{"compound": "Cs2HgCdF6", "space_group": "Fm-3m", "method": "r²SCAN, quasi-harmonic to first order", "mean linear thermal expansion at 300 K by r2SCAN [10⁻⁶/K]": 13.2, "mean linear thermal expansion from 300 to 1000 K by r2SCAN [10⁻⁶/K]": 14.2, "mean Grüneisen parameter at 300 K by r2SCAN": 1.16, "thermal pressure coefficient at 300 K by r2SCAN [MPa/K]": 2.41}
{"compound": "GaBeBO₄", "space_group": "R-3", "method": "r²SCAN, quasi-harmonic to first order", "mean linear thermal expansion at 300 K by r2SCAN [10⁻⁶/K]": 2.9, "mean linear thermal expansion from 300 to 1000 K by r2SCAN [10⁻⁶/K]": 5.3, "mean Grüneisen parameter at 300 K by r2SCAN": 0.61, "thermal pressure coefficient at 300 K by r2SCAN [MPa/K]": 1.62}
{"compound": "NbAlO₃", "space_group": "Pmn2₁", "method": "r²SCAN, quasi-harmonic to first order", "mean linear thermal expansion at 300 K by r2SCAN [10⁻⁶/K]": 2.0, "mean linear thermal expansion from 300 to 1000 K by r2SCAN [10⁻⁶/K]": 3.5, "mean Grüneisen parameter at 300 K by r2SCAN": 0.31, "thermal pressure coefficient at 300 K by r2SCAN [MPa/K]": 0.81}
{"compound": "Os₁₂GeSi₁₁", "space_group": "P3", "method": "r²SCAN, quasi-harmonic to first order", "mean linear thermal expansion at 300 K by r2SCAN [10⁻⁶/K]": 4.3, "mean linear thermal expansion from 300 to 1000 K by r2SCAN [10⁻⁶/K]": 4.7, "mean Grüneisen parameter at 300 K by r2SCAN": 1.07, "thermal pressure coefficient at 300 K by r2SCAN [MPa/K]": 2.83}
{"compound": "hexagonal diamond silicon", "space_group": "P6₃/mmc", "measured": "Si (Fd-3m): Grüneisen parameter 0.45 (298 K); Si (phase not stated): linear thermal expansion coefficient 2.6 10⁻⁶/K (silicon die, TMA)", "method": "r²SCAN, quasi-harmonic to first order", "mean linear thermal expansion at 300 K by r2SCAN [10⁻⁶/K]": 2.8, "mean linear thermal expansion from 300 to 1000 K by r2SCAN [10⁻⁶/K]": 3.8, "mean Grüneisen parameter at 300 K by r2SCAN": 0.48, "thermal pressure coefficient at 300 K by r2SCAN [MPa/K]": 0.79}
{"compound": "ringwoodite (magnesium orthosilicate)", "measured": "linear thermal expansion coefficient 10.2 10⁻⁶/K (293 to 973 K, X-ray powder diffraction), Grüneisen parameter 1.2 (spinel, thermodynamic, from measured Cp)", "method": "r²SCAN, quasi-harmonic to first order", "mean linear thermal expansion at 300 K by r2SCAN [10⁻⁶/K]": 6.6, "mean linear thermal expansion from 300 to 1000 K by r2SCAN [10⁻⁶/K]": 8.6, "mean Grüneisen parameter at 300 K by r2SCAN": 1.27, "thermal pressure coefficient at 300 K by r2SCAN [MPa/K]": 3.67}
{"compound": "PdCaO₃", "space_group": "Cmcm", "method": "r²SCAN, quasi-harmonic to first order", "mean linear thermal expansion at 300 K by r2SCAN [10⁻⁶/K]": 8.2, "mean linear thermal expansion from 300 to 1000 K by r2SCAN [10⁻⁶/K]": 9.8, "mean Grüneisen parameter at 300 K by r2SCAN": 1.35, "thermal pressure coefficient at 300 K by r2SCAN [MPa/K]": 3.78}
{"compound": "Cu₃Dy₃Sb₄", "space_group": "I-43d", "method": "r²SCAN, quasi-harmonic to first order", "mean linear thermal expansion at 300 K by r2SCAN [10⁻⁶/K]": 13.9, "mean linear thermal expansion from 300 to 1000 K by r2SCAN [10⁻⁶/K]": 14.2, "mean Grüneisen parameter at 300 K by r2SCAN": 1.88, "thermal pressure coefficient at 300 K by r2SCAN [MPa/K]": 3.46}